DFT results

ordered Al1.5Ga0.5O3 (Cm, #8), V_O^× defect (site 2 of 6), supercell of 30 atoms | HSEsol | computed widest gap near the Fermi level: 4.167 eV | computed gap between filled and empty levels: 4.167 eV [expt.: Al1.5Ga0.5O3 (alloy, R-3c): band gap = 7.88 eV (film, XPS energy-loss onset)]
GeSi2N4 (Pm, #6), V_N^× defect (site 1 of 8), supercell of 28 atoms | HSE03 (remark: doubtful: the moment doesn't fit the electron count, so bands are partly filled on this k-mesh) | computed widest gap near the Fermi level: 1.581 eV | computed gap between filled and empty levels: 0.000 eV | net spin moment of the cell: 0.750 μB | largest spin moment on one atom: 0.123 μB
SiO2 (C2), neutral O interstitial, 24-atom cell | revPBE | computed widest gap near the Fermi level: 4.779 eV | computed gap between filled and empty levels: 4.779 eV [expt.: undoped SiO2 (phase not stated): band gap = 9.0 eV (indirect)]
Al3Ga2InN6 (P1, #1), V_N^× defect (site 1 of 6), supercell of 24 atoms | DFT (r2SCAN) | computed widest gap near the Fermi level: 1.882 eV | computed gap between filled and empty levels: 0.000 eV
InAlPAs (R3m) | LAK | computed widest gap near the Fermi level: 2.116 eV | computed gap between filled and empty levels: 2.116 eV
HfTiO4 (Pmn21), Sb substituting for Ti, 1 in 4 | DFT (PBE) | computed widest gap near the Fermi level: 1.964 eV | computed gap between filled and empty levels: 0.485 eV [expt.: HfTiO4 (orthorhombic, Pbcn): optical gap = 3.42 eV (film, annealed, indirect allowed transition, XPS Hf:Ti 0.38:0.62, optical absorption)]
InGaAl2O6 (R3) | DFT (LDA) | computed widest gap near the Fermi level: 3.189 eV | computed gap between filled and empty levels: 3.189 eV
ordered ZnS0.8Se0.2 (I-4, #82), Hg_Zn defect (next to 4 S), substitution level 1/15 | HSE06@PBE | computed widest gap near the Fermi level: 2.625 eV | computed gap between filled and empty levels: 2.625 eV
SnHf3S8 (P-3m1, #164), H_i^× defect, supercell of 36 atoms | DFT (PBE) | computed widest gap near the Fermi level: 0.720 eV | computed gap between filled and empty levels: 0.000 eV
zinc metasilicate (Imm2, #44), N_O defect (site 4 of 4), 5.56% N-doped | DFT (PBEsol) | computed widest gap near the Fermi level: 1.815 eV | computed gap between filled and empty levels: 0.455 eV
ZnV2O6 (C2) | HSEsol | computed widest gap near the Fermi level: 4.006 eV | computed gap between filled and empty levels: 4.006 eV [expt.: ZnV2O6 (C2/m): band gap = 2.09 eV (powder, diffuse reflectance)]
CuAu-ordered In0.5Al0.5As (P-4m2, #115), As_Al^× defect, +2% biaxial strain in the (001) plane, 32-atom supercell | PBE+D3 | computed widest gap near the Fermi level: 0.447 eV | computed gap between filled and empty levels: 0.447 eV
GaAlO3 (R32), Ge substituting for Al, 1 in 8 | DFT (PBEsol) | computed widest gap near the Fermi level: 3.177 eV | computed gap between filled and empty levels: 0.000 eV [expt.: GaAlO3 (alloy, R-3c): band gap = 6.45 eV (film, XPS energy-loss onset)]
SnGeSi4 (P-1) | HSE06@PBE | computed widest gap near the Fermi level: 0.980 eV | computed gap between filled and empty levels: 0.980 eV
AlGaInN3 (Cm, #8) | DFT (PBE) | computed widest gap near the Fermi level: 1.163 eV | computed gap between filled and empty levels: 1.163 eV
copper silver sulfide (Cmcm, #63), V_Cu^× defect, supercell of 24 atoms | DFT (LDA) | computed widest gap near the Fermi level: 0.472 eV | computed gap between filled and empty levels: 0.000 eV [expt.: undoped AgCuS (room-temperature orthorhombic (beta), Cmc21): band gap = 1.25 eV (powder, 300 K, diffuse reflectance)]
Al3PAsSb (P3m1, #156), As_P^× defect, supercell of 24 atoms | HSE06@PBE | computed widest gap near the Fermi level: 1.079 eV | computed gap between filled and empty levels: 1.079 eV
ordered Cd0.25Zn0.75Se (P-43m, #215), In_Cd defect, substitution level 1/4 | DFT (LDA) | computed widest gap near the Fermi level: 0.859 eV | computed gap between filled and empty levels: 0.000 eV [expt.: Cd0.25Zn0.75Se (alloy, F-43m): band gap = 2.46 eV (film, 15 K, photoluminescence)]
ordered Hf0.25Zr0.5Ti0.25O2 (Pm, #6) | PW91 | computed widest gap near the Fermi level: 3.001 eV | computed gap between filled and empty levels: 3.001 eV
ordered Mg0.5Zn0.5WO4 (P2, #3) | hybrid DFT (HSE06) | computed widest gap near the Fermi level: 4.545 eV | computed gap between filled and empty levels: 4.545 eV
ordered Mg0.5Zn0.5O (R-3m, #166), Zn_Mg^× defect, supercell of 28 atoms | WC | computed widest gap near the Fermi level: 2.272 eV | computed gap between filled and empty levels: 2.272 eV [expt.: Mg0.5Zn0.5O (alloy): band gap = 4.5 eV (film)]
WMoTe4 (P-6m2), Bi substituting for Te (next to 3 W), 6.25% Bi | DFT (LDA) | computed widest gap near the Fermi level: 0.468 eV | computed gap between filled and empty levels: 0.000 eV
Zn3HgCd2Te6 (P3m1, #156), V_Cd^× defect (site 2 of 2), supercell of 36 atoms | DFT (LDA) | computed widest gap near the Fermi level: 0.338 eV | computed gap between filled and empty levels: 0.000 eV
ordered ZnS0.6Te0.4 (C2, #5), V_Zn^× defect (site 3 of 3), supercell of 40 atoms | PBE+D3 | computed widest gap near the Fermi level: 0.797 eV | computed gap between filled and empty levels: 0.797 eV
ordered Mg0.5Cd0.25Zn0.25O (R3m, #160) | RPBE | computed widest gap near the Fermi level: 1.476 eV | computed gap between filled and empty levels: 1.476 eV
wurtzite GaP (P63mc), neutral P vacancy, under -1.5% of biaxial strain in the (0001) plane, 36-atom cell | DFT (PBE) | computed widest gap near the Fermi level: 0.578 eV | computed gap between filled and empty levels: 0.000 eV [expt.: GaP (wurtzite, P63mc): band gap = 2.13 eV (nanostructure, 4 K)]
diamond (carbon), N_C defect, 1.85% N-doped | DFT (PBE) | computed widest gap near the Fermi level: 3.209 eV | computed gap between filled and empty levels: 0.000 eV [expt.: undoped C (diamond, Fd-3m): band gap = 5.33 eV]
ordered Ga0.875Al0.125As (Pm, #6), N_As defect (site 1 of 6), substitution level 1/16 | HSE06@PBE | computed widest gap near the Fermi level: 0.809 eV | computed gap between filled and empty levels: 0.809 eV
Pb3S2Se (P-3m1, #164) | hybrid DFT (HSE06) | computed widest gap near the Fermi level: 0.732 eV | computed gap between filled and empty levels: 0.732 eV
Li5NCl2 (R-3m), Si substituting for N, 1 in 4 | DFT (PBEsol) (remark: doubtful: the moment doesn't fit the electron count, so bands are partly filled on this k-mesh) | computed widest gap near the Fermi level: 0.644 eV | computed gap between filled and empty levels: 0.000 eV
B3P2As (Imm2), Te substituting for As, 1 in 5 | SCAN | computed widest gap near the Fermi level: 1.277 eV | computed gap between filled and empty levels: 0.000 eV
HfZr3O8 (Immm), Pd substituting for Zr (site 1 of 2), 1 in 6 | HSE06@PBE (remark: doubtful) | computed widest gap near the Fermi level: 2.596 eV